{"formula": "NaCl-type BaTe", "case": "biaxially strained by +2% in the (001) plane, cell otherwise fixed", "xc": "WC", "remark": "doubtful", "me* [mₑ]": 0.36}
{"formula": "β-cristobalite-type GeO2", "sg": "I-42d", "xc": "GLLB-SC", "me* [mₑ]": 0.55}
{"formula": "B2AsSb", "sg": "No. 160", "case": "-1.5% uniaxial deformation along [0001]", "xc": "r2SCAN", "me* [mₑ]": 0.30}
{"formula": "gamma-CuI", "sg": "F-43m", "xc": "rSCAN", "me* [mₑ]": 0.18, "measured": "electron mass 0.3 m_e (quoted handbook value)"}
{"formula": "GaAlN2", "sg": "No. 26", "xc": "PBE", "me* [mₑ]": 0.25}
{"formula": "zincblende GaP", "case": "at p = 1 GPa", "xc": "PBE", "me* [mₑ]": 0.31, "measured": "GaP (zincblende, F-43m) at ambient pressure: electron mass 0.34 m_e"}
{"formula": "3C-SiC", "sg": "F-43m", "case": "+2% uniaxial strain along [110], other dimensions held", "xc": "GFN1-xTB (tight binding)", "remark": "doubtful: the result may have an error that comes from the set-up or the analysis", "me* [mₑ]": 0.44, "measured": "unstrained SiC (zincblende, F-43m): electron mass 0.31 m_e"}
{"formula": "LiBGeO4", "sg": "No. 82", "case": "biaxial ε∥ = +0.8%, (001) plane", "xc": "PBEsol", "me* [mₑ]": 0.58}
{"formula": "ScAlN2", "sg": "No. 123", "case": "+3.6% uniaxial deformation along [110]", "xc": "PBE", "me* [mₑ]": 0.26}
{"formula": "BeZnS2", "sg": "No. 156", "case": "+2% uniaxial deformation along [0001]", "xc": "LDA", "me* [mₑ]": 0.48}
{"formula": "Al2PSb", "sg": "No. 115", "case": "at p = 2 GPa", "xc": "PBE", "remark": "doubtful", "me* [mₑ]": 0.21}
{"formula": "InGa3P4", "sg": "No. 115", "xc": "PBEsol", "remark": "doubtful", "me* [mₑ]": 0.10}
{"formula": "zinc-blende BP", "sg": "F-43m", "case": "-0.75% biaxial strain in the (110) plane", "xc": "r2SCAN", "me* [mₑ]": 0.31, "measured": "unstrained BP (zincblende, F-43m): electron mass 0.67 m_e (300 K)"}
{"formula": "Sc3AlN4", "sg": "I4/mmm", "case": "+1% biaxial strain in the (001) plane, other dimensions held", "xc": "PBEsol", "me* [mₑ]": 0.22}
{"formula": "SrMoSe4", "sg": "I41/a", "xc": "PBE", "me* [mₑ]": 0.75}
{"formula": "zincblende ZnSe", "xc": "PW91", "me* [mₑ]": 0.09, "measured": "electron mass 0.17 m_e (zincblende, 300 K, density-of-states)"}
{"formula": "2H-SnS2", "case": "biaxial ε∥ = -1%, (0001) plane", "xc": "PBE+D3(BJ)", "me* [mₑ]": 0.38}
{"formula": "zinc-blende CdTe", "sg": "F-43m", "case": "-1% uniaxial strain along [111]", "xc": "PBE", "me* [mₑ]": 0.06, "measured": "unstrained CdTe (F-43m): electron mass 0.096 m_e"}
{"formula": "tetragonal PbTiO3", "sg": "No. 99", "case": "at p = 15 GPa", "xc": "PBEsol", "remark": "doubtful", "me* [mₑ]": 0.64}
{"formula": "Al2NP", "sg": "No. 26", "xc": "PBE", "me* [mₑ]": 0.24}
{"formula": "Ca3CdO4", "sg": "Pm-3m", "xc": "PBEsol", "me* [mₑ]": 0.23}
{"formula": "zincblende AlAs", "xc": "PBE", "me* [mₑ]": 0.32, "measured": "electron mass 0.71 m_e (low temperature)"}
{"formula": "InAlN2", "sg": "R3m", "case": "+1.6% biaxial strain in the (0001) plane", "xc": "WC", "me* [mₑ]": 0.12}
{"formula": "Cs2AgSbCl6 double perovskite", "sg": "Fm-3m", "case": "at 4 GPa", "xc": "MS2", "me* [mₑ]": 0.36}
{"formula": "CaMg2Bi2", "sg": "No. 164", "xc": "PBEsol", "me* [mₑ]": 0.04}
{"formula": "NaNCO", "sg": "No. 160", "xc": "PBE", "me* [mₑ]": 0.66}
{"formula": "B2AlN3", "sg": "No. 119", "xc": "PBE", "me* [mₑ]": 0.44}
{"formula": "Na2O", "sg": "Fm-3m", "case": "-1% uniaxial strain along [001]", "xc": "PBEsol", "me* [mₑ]": 0.32}
{"formula": "TiNiGe half-Heusler", "xc": "PBEsol", "me* [mₑ]": 0.88}
{"formula": "ZnTe", "sg": "F-43m", "xc": "WC", "me* [mₑ]": 0.08, "measured": "electron mass 0.12 m_e (weighted average over directions)"}
{"formula": "MgGeN2", "sg": "R-3m", "xc": "PBE+rVV10L+U", "me* [mₑ]": 0.40}
{"formula": "GaBP2", "sg": "No. 115", "xc": "LDA", "remark": "doubtful: the gap is so narrow that the bands may be inverted", "me* [mₑ]": 0.25}